Simulation summary

With GFN1-xTB (tight binding), we obtain for NbSi5C6 (space group P3m1) a volume of 11.7 Å³/atom. Calculations on rhombohedral YLaSbTe (space group R3m, #160) with HSE06 yield a volume of 31.7 Å³/atom. With PET-OMAD-S (machine-learned potential), we obtain for TaWGeSi3 (space group P4mm) a volume of 14.3 Å³/atom. With PBEsol+D3(BJ), we obtain for tetragonal KCsTe (space group P4_2/mmc, #131) a volume of 48.3 Å³/atom. With HSE06, we obtain for orthorhombic Pd8CuCo (space group Cmmm, #65) a volume of 14.5 Å³/atom. With PBEsol, we obtain for rhombohedral Cu2NiBa (space group R-3m, #166) a volume of 19.9 Å³/atom. Calculations on rhombohedral Zr3S2Se4 (space group R3, #146) with r²SCAN+D3(BJ) yield a volume of 24.6 Å³/atom. When unstrained PdSi (Pnma) is measured, the volume is 14.51 Å³/atom (diffraction). Calculations on orthorhombic PdSi (-1% (001) biaxial strain) with PBEsol yield a volume of 14.4 Å³/atom. With r2SCAN, we obtain for Mg2Hf2As3P (space group Pm) a volume of 20.1 Å³/atom. With r²SCAN+D3(BJ)-ATM, we obtain for Sc2InN3 (space group C2/m) a volume of 11.7 Å³/atom. Experiment gives unstrained Sb2Se3 (Pnma) a volume of 27.09 Å³/atom (diffraction). With HSE06+D3, we obtain for orthorhombic Sb2Se3 (-3% (100) biaxial strain) a volume of 27.1 Å³/atom. With MEAM (force field), we obtain for cubic AlCo7 (space group Fm-3m, #225) (under uniaxial strain of +1.5% in the [001] direction) a volume of 12.0 Å³/atom. Calculations on cubic Sc3Sb (space group Pm-3n, #223) with HSE06 yield a volume of 23.0 Å³/atom. With BEEF-vdW, we obtain for BaInAl3 (space group F222) a volume of 25.4 Å³/atom. Calculations on orthorhombic Ga2Ti (space group Cmmm, #65) with PBEsol (remark: doubtful: the cells may differ in a second way, such as a distortion that only some of them made, so their differences needn't come from the stated change) yield a volume of 15.3 Å³/atom. With AM05, we obtain for monoclinic Zn2Ba3Sb4 (space group C2/m, #12) a volume of 32.8 Å³/atom. With rigid-ion Morse (force field), we obtain for orthorhombic ZnCa2O3 (space group Pnma, #62) a volume of 12.5 Å³/atom. With r2SCAN, we obtain for monoclinic Ag3ZnYBa (space group Cc, #9) a volume of 25.1 Å³/atom. Calculations on Sr2Au (space group Pnnm) (+2.4% biaxial strain in the (010) plane) with r²SCAN+SOC yield a volume of 42.3 Å³/atom. Calculations on hexagonal InTa4C2P (space group P-6m2, #187) with optB88-vdW yield a volume of 14.8 Å³/atom. Calculations on tetragonal ordered Mg0.5Zn0.5Te (space group P-4m2, #115) (under uniaxial strain of +2.4% in the [001] direction) with PBEsol yield a volume of 30.8 Å³/atom. With PBEsol, we obtain for orthorhombic B2NP (space group Pmn2_1, #31) (at 3 GPa) a volume of 8.4 Å³/atom. Calculations on tetragonal Pd3NbMg2 (space group P4/mmm, #123) with BEEF-vdW yield a volume of 16.4 Å³/atom. With PBEsol, we obtain for tetragonal Ag2Ca2SeTeF2 (space group P4mm, #99) a volume of 18.9 Å³/atom.